[HSEsol] Zn₂AlO₂N (Cmc2₁): cell volume per atom = 11.1 Å3/atom
[r²SCAN] Mo₃NiB₃ (Cmcm): cell volume per atom = 10.2 Å3/atom
[r²SCAN] TmRu2 (P63/mmc): cell volume per atom = 17.1 Å3/atom
[r²SCAN] SrMo₂O₄(PO₄)₂ (P2₁/c): cell volume per atom = 13.0 Å3/atom
[r²SCAN] LaRuGe₃ (I4mm): cell volume per atom = 19.9 Å3/atom
[r²SCAN0] Ba₃Sc₄O₉ (R3̄m): cell volume per atom = 14.2 Å3/atom
[r²SCAN] Na₃LiWO₅ (P1̄): cell volume per atom = 11.3 Å3/atom
[HSE06] KNd₂CuS₄ (Cmcm): cell volume per atom = 24.8 Å3/atom; vs measured: volume = 24.27 Å³/atom (diffraction)
[r²SCAN] antiperovskite Ni₃InN: cell volume per atom = 11.3 Å3/atom
[optB86b-vdW] Pb₆S₅ (C2/m): cell volume per atom = 27.5 Å3/atom
[r²SCAN] CdTeI (C2/m): cell volume per atom = 39.0 Å3/atom
[r²SCAN] PbTi₂O₅ (C2): cell volume per atom = 12.3 Å3/atom
[r²SCAN] K₄MgMo₃O₁₂ (P1̄): cell volume per atom = 17.5 Å3/atom
[r²SCAN] Ti₂VC₃ (Immm): cell volume per atom = 9.7 Å3/atom
[r²SCAN] Sr₂IrGa (Amm2): cell volume per atom = 28.3 Å3/atom
[r²SCAN] DyPaO₄ (I4₁/amd): cell volume per atom = 12.8 Å3/atom
[r²SCAN+rVV10] K₂AgIrCl₆ (P3̄m1): cell volume per atom = 26.6 Å3/atom
[rev-vdW-DF2] Ca₂In₂Te₅ (P3̄m1): cell volume per atom = 35.6 Å3/atom
[r²SCAN] ordered Mg₀.₈Hg₀.₂Se (R3m): cell volume per atom = 26.9 Å3/atom
[r²SCAN] CsCu₂TaSe₄ (Ama2): cell volume per atom = 28.3 Å3/atom
[r²SCAN+rVV10] Hg₃Te₂Se (Imm2): cell volume per atom = 32.7 Å3/atom
[r²SCAN] Ni2AlGe3 (P-4m2): cell volume per atom = 14.8 Å3/atom
[r²SCAN] AgCuAl₂O₄ (P6̄m2): cell volume per atom = 10.5 Å3/atom
[r²SCAN] Sc₃Mo₄ (R3̄m): cell volume per atom = 18.3 Å3/atom